First-principles data

vdW-DF2 gives B2 W0.5Mo0.5 a mean atomic volume of 17 Å³/atom.

PBEsol predicts that K4ZnSb2 (space group C2221) (remark: doubtful) has a m_h* (harmonic average over directions) of 1.017 m0.

rev-vdW-DF2 predicts that ordered Ge0.75Si0.25O2 (space group C2/m) (-1.6% uniaxial strain parallel to [001]) has an electron effective mass m* of 0.28 m0.

LDA predicts that ZrMoN2 (space group P-3m1) has an elastic tensor component C13 of 197.8 GPa, an elastic tensor component C33 of 742.0 GPa and an elastic tensor component C44 of 244.9 GPa.

HSE06 gives rock-salt CaSe (space group Fm-3m) (+1.5% uniaxial strain along [110]) a calculated E_g^dir of 3.964 eV. Measurements on unstrained CaSe (Fm-3m) find a smallest direct gap of 4.9 eV.

PBEsol gives PtPd2NiSi4 (space group Pm) an E_form of -0.6 eV per atom.

LDA gives ordered CrW0.5Mo0.5N2 (space group P3m1) (P3m1 configuration, 9% heteroatomic pairs) a density of states within about 0.4 eV of the Fermi energy of 0.586 states/eV per atom.

PBE predicts that Sm2Mn3Ir9 (space group Cmcm) has a length of lattice vector a of 13.17 angstrom, a unit-cell parameter b of 7.725 angstrom and a unit-cell edge length c of 8.950 angstrom.

PET-MAD-S 1.6 (machine-learned potential) gives TaNbCN (space group P4/mmm) an E_form of -0.9 eV per atom.

PBE+U predicts that ordered Mg0.5Zn0.5O (space group P3m1) has a softest optical mode frequency at q = 0 (negative if unstable) of 138.6 cm⁻¹.

PBEsol predicts that Hf2ZrTiO8 (space group Pm) (-3.6% uniaxial strain along [001]) (remark: doubtful) has a m_h* (harmonic average over directions) of 1.308 m0.

GLLB-SC predicts that ordered Al0.25Ga0.75Te0.375Se0.375S0.25 (space group Pm) has an electron effective mass m* of 0.56 m0.

PBE predicts that CaCu5-type LaCo5 (ε_biax = +2% in the (0001) plane) has a density of states within about 0.2 eV of the Fermi energy of 1.713 states/eV per atom, a spin polarization around the Fermi energy of -81.06 %, a largest local magnetic moment (spin contribution) of 1.549 μ_B, an E_strain of 4.947 meV atom⁻¹ and a direction-averaged in-plane stress σ_ip (positive for tension) of 2.514 GPa. Experiment gives unstrained LaCo5 (P6/mmm) an ordered moment of 1.6 μB (for Co, 293 K, time-of-flight neutron powder diffraction).

PBEsol predicts that In2O3 (space group C2/m) has a mean atomic volume of 13 Å³/atom. Experimentally, In2O3 (R-3c) has a volume of 12.61 Å³/atom (diffraction).

PBE predicts that Ba2HfNbO6 (space group P4/mmm) has a density of states within about 0.2 eV of the Fermi energy of 0.223 states/eV per atom.

PBE+D3(BJ) gives AlPN2 (space group P-6m2) a softest optical mode frequency at q = 0 (negative if unstable) of -427.4 cm⁻¹.

r2SCAN gives w-BN (space group P63mc) (+3% uniaxial strain along [0001]) an E_strain of 16.14 meV atom⁻¹ and a uniaxial stress (tension positive) of 28.04 GPa.

PBE predicts that Ba2TiTaO6 (space group P4/mmm) has an E_form of -3.0 eV per atom.

PBE gives Si2CGe (space group P-4m2) (ε_biax = -2% in the (001) plane) a softest optical mode frequency at q = 0 (negative if unstable) of 137.4 cm⁻¹.

PBEsol+U predicts that ordered Cd0.5Zn0.5Te (space group R3m) has a calculated band gap of 0.7 eV.

LDA gives ordered W0.75Mo0.25O3 (space group I4mm) (uniaxially strained by +2% along [110], zero transverse strain) a uniaxial stress (tension positive) of 6.846 GPa.

r2SCAN gives CaMg2Bi2 (space group P-3m1) an elastic tensor component C33 of 66.01 GPa, an elastic tensor component C44 of 26.30 GPa, a Poisson's ratio from the Hill-averaged bulk and shear moduli of 0.222, a longitudinal sound velocity v_l (polycrystalline) of 3.591 km/s, a polycrystalline transverse sound velocity of 2.147 km/s and a Debye temperature Θ_D from the average sound velocity of 226.9 K.

PBE gives Si2N2O (space group Cmc21) (at 15 GPa) a mean atomic volume of 11 Å³/atom. Experimentally, Si2N2O (Cmc21) at ambient pressure has a volume of 11.81 Å³/atom (diffraction).

PBE predicts that wurtzite gallium phosphide (+1% uniaxial strain parallel to [11-20]) has a mean atomic volume of 21 Å³/atom. In experiments on unstrained GaP (F-43m), the volume is 20.24 Å³/atom (diffraction).